First-principles data

| Formula | Symmetry | System | Functional | Remark | Result | experiment |
|---|---|---|---|---|---|---|
| ZrPt2S2Se4 | P3m1, trigonal | - | r2SCAN+D3(BJ) | - | enthalpy of formation -0.87 eV per atom | - |
| LuAu5 | F-43m, cubic | - | DFT-PBEsol | - | mean density of states in a window of roughly ±0.2 eV centred on EF 0.491 states/eV per atom; arithmetic mean of the Voigt and Reuss shear moduli 38.02 GPa; isotropic Young's modulus in the Voigt–Reuss–Hill (VRH) scheme 105.1 GPa; elastic stiffness coefficient c11 189.3 GPa; elastic stiffness coefficient c12 128.3 GPa; elastic stiffness coefficient c44 44.01 GPa | - |
| Li3MoO3F3 | R3, rhombohedral | +1% (0001) biaxial strain | PBEsol+DMFT | - | theoretical band-gap energy 4.67 eV | - |
| tetragonal molybdenum digermanide | - | +0.8% uniaxial strain parallel to [001] | DFT-r2SCAN | - | lattice parameter a 3.314 Å; unit-cell parameter c 8.256 Å; volumetric mass density 8.833 g/cm3; mean distance to the closest neighbouring atom 2.674 Å; minimum first-shell distance around Ge 2.664 Å; maximum distance from Ge to its first-shell neighbors 2.796 Å | unstrained MoGe2 (β, I4/mmm): a = 3.313, c = 8.195 Å (X-ray diffraction); unstrained MoGe2 (β, MoSi2 type, I4/mmm): density 8.91 g/cm³ (X-ray) |
| PdAuAgIn | I-4m2, tetragonal | (100) in-plane biaxial strain of -3.6%, no out-of-plane cell relaxation | DFT-HSE06 | - | theoretical band-gap energy 0.00 eV | - |
| Ti2Ru2C3 | C2/m, monoclinic | - | MACE-MPA-0 (machine-learned potential) | - | bulk modulus B 178 GPa | - |
| ordered Mo0.5W2.5RuCN | C2, monoclinic | - | DFT (LDA) | doubtful: it includes the strain energy of another functional's geometry | enthalpy of formation -0.11 eV per atom | - |
| Ga2Te5 | I4/m | - | DFT-HSE06 | - | theoretical band-gap energy 1.63 eV | Ga2Te5 (I4/m): smallest direct gap 1.36 eV (film, optical absorption corrected for scattering) |
| ZnGaPS | R3m | - | AFQMC | - | cohesion energy 3.468 eV per atom | - |
| ordered RbNaSe0.5Te0.5 | P4mm, tetragonal | in the unit cell of K2Na2SeTe | PBEsol+SOC | - | theoretical band-gap energy 1.76 eV | - |
| Sr4SbBiO | I4mm, tetragonal | - | MACE-MPA-0+D3(BJ) (machine-learned potential) | - | V/N 30.3 Å^3/atom | - |
| zinc-blende BeS | F-43m | -1% biaxial strain in the (110) plane | sX-LDA | - | V/N 13.7 Å^3/atom | - |
| PbTiO3 (lead titanate) | P21/m, monoclinic | - | LC-ωPBE | - | theoretical minimum direct energy gap 9.137 eV | - |
| In2PbGeTe2 | Cm, monoclinic | (001) in-plane biaxial strain of +3%, no out-of-plane cell relaxation | r2SCAN+rVV10 | - | energy difference ΔE with respect to the unstrained lattice 15.15 meV/atom; direction-averaged in-plane stress σip (positive for tension) 2.136 GPa | - |
| Sn2Cd3SSe4 | R3m | - | DFT (LDA) | - | mean density of states in a window of roughly ±0.2 eV centred on EF 0.100 states/eV per atom | - |
| Pb3Sn2S3Se2 | R3m | - | DFT-r2SCAN | - | V/N 26.9 Å^3/atom | - |